Cu2SnO4 in Pbam by DFT (PBEsol) => formation energy -0.96 eV per atom
PbTi2ZrO6 in P4/mmm by MACE-MPA-0 (machine-learned potential) => formation energy -2.48 eV per atom
Si2GeSn in Pm, +4.5% (010) biaxial strain, out-of-plane dimension fixed by PET-MAD-S 1.6 (machine-learned potential) => lowest optical phonon at the zone centre (negative if imaginary) 57.54 cm⁻¹
zinc-blende gallium(III) phosphide in F-43m by DFT-LDA => computed band gap 1.40 eV; vs experimental value: band gap = 2.24 eV (300 K)
HgZnSSe in R3m by Stillinger-Weber (force field) (remark: without LO-TO splitting) => highest zone-center phonon 425 cm⁻¹
Co2FeSi in Fm-3m by DFT (PBE) => volume 11.1 Å³ per atom
TaW6 in I4/mmm by EAM (force field) (remark: without LO-TO splitting) => highest zone-center phonon 194 cm⁻¹
Ta3Mo in P2/m by DFT (PBEsol) => density of states within about 0.2 eV of the Fermi level 1.046 states/eV per atom
PtPd2NiGe4 in Pm by DFT (PBE) => shortest distance from Pd to its first shell of neighbours 2.441 Å, longest distance from Pd to its first shell of neighbours 2.995 Å
Ca2PI in R-3m, under uniaxial strain of +2.4% in the [11-20] direction, other dimensions fixed by DFT (PBE) => hole mass (harmonic mean over directions) 0.715 m_e, energy relative to the unstrained cell 3.568 meV/atom, uniaxial stress, positive in tension 1.603 GPa
MnCo3 in Pm-3m by DFT-LDA => density of states within about 0.2 eV of the Fermi level 1.951 states/eV per atom, mean Fermi velocity 2.169 10⁵ m/s, largest spin moment on one atom 0.000 μB; vs experimental value: Co0.75Mn0.25 (alloy, Fm-3m): ordered moment = 0.6 μB (for Co, average moment)
LiTaO3 in R-3c by r2SCAN meta-GGA => volume 10.6 Å³ per atom; vs experimental value: LiTaO3 (R3c): volume = 10.57 Å³/atom (293 K, diffraction)
MnFePt6 in P4/mmm by LAK (remark: doubtful: it includes the strain energy of another functional's geometry) => formation energy -0.40 eV per atom
AgIn2 in I4/mmm, under 2 GPa by DFT (PBE) => change in volume -3.745 %
LiZn2InSe4 in I-42m, under 0.5 GPa by HSE06@PBE => computed smallest direct gap 2.236 eV
Li2MnFeO4 in I-4m2, -2% uniaxial strain parallel to [110] by DFT (PBE) => volume 8.9 Å³ per atom
Sc2AlN3 in Immm, -0.5% biaxial strain in the (001) plane by DFT (PBEsol) => volume 10.2 Å³ per atom
PdRh2O4 in Fd-3m by MACE-MPA-0 (machine-learned potential) => shear modulus (Hill average) 14.10 GPa, Young's modulus (Hill average) 41.12 GPa, elastic constant C11 174.5 GPa, elastic constant C12 160.9 GPa, elastic constant C44 22.92 GPa, Poisson's ratio (Hill average) 0.459
CaZn2P2 in P-3m1, ε_biax = -0.75% in the (11-20) plane by DFT (PBEsol) => strain normal to the (11-20) plane 0.371 %
cubic perovskite CaMoO3, under 12 GPa by DFT (PBE) => computed band gap 0.00 eV
Li16Ta2P8O in R-3 by MACE-MPA-0 (machine-learned potential) (remark: without LO-TO splitting) => highest zone-center phonon 430 cm⁻¹
tungsten triselenide (WSe3) in P-421m by DFT (PBE) => formation energy -0.02 eV per atom
delta-gallium(II) selenide, +0.5% uniaxial strain parallel to [11-20] by MACE-MPA-0+D3(BJ) (machine-learned potential) => energy relative to the unstrained cell 0.154 meV/atom, uniaxial stress, positive in tension 0.393 GPa
Ga2Al2SiO8 in C2/m, ε_biax = +0.8% in the (001) plane by DFT (PBE) => electron effective mass 0.36 electron masses
BaCaTi2O6 in Amm2 by rigid-ion Morse (force field) (remark: doubtful) => volume 12.1 Å³ per atom
TaNiSi in F-43m by LAK => formation energy -0.25 eV per atom
KGaSe2 in I-42d, +1.6% biaxial strain in the (001) plane by r2SCAN meta-GGA => computed band gap 2.14 eV
wurtzite aluminum nitride in P63mc, -2.25% uniaxial strain parallel to [11-20] by DFT (PBE) => mean transverse strain 0.528 %
HfSSe, two-dimensional crystal by PBE+SOC => ionization energy 5.58 eV
inverse perovskite Ba3PbO in Pm-3m, ε_biax = -2.4% in the (001) plane by RPBE => volume 34.3 Å³ per atom; vs experimental value: unstrained Ba3PbO (Pm-3m): volume = 32.54 Å³/atom (diffraction)
MgCdS2 in I-42d by DFT-LDA => shear modulus (Hill average) 18.72 GPa, Young's modulus (Hill average) 51.46 GPa, elastic constant C11 81.32 GPa, elastic constant C12 60.82 GPa, elastic constant C13 61.38 GPa
V3Co2NiSi3 in P3m1, -0.8% uniaxial strain along [1-100] by r2SCAN meta-GGA (remark: doubtful: the cells may differ in a second way, such as a distortion that only some of them made, so their differences needn't come from the stated change) => density of states within about 0.2 eV of the Fermi level 0.263 states/eV per atom, spin polarisation near the Fermi level 81.74 %, largest spin moment on one atom 0.786 μB, energy relative to the unstrained cell -0.393 meV/atom, uniaxial stress, positive in tension -1.447 GPa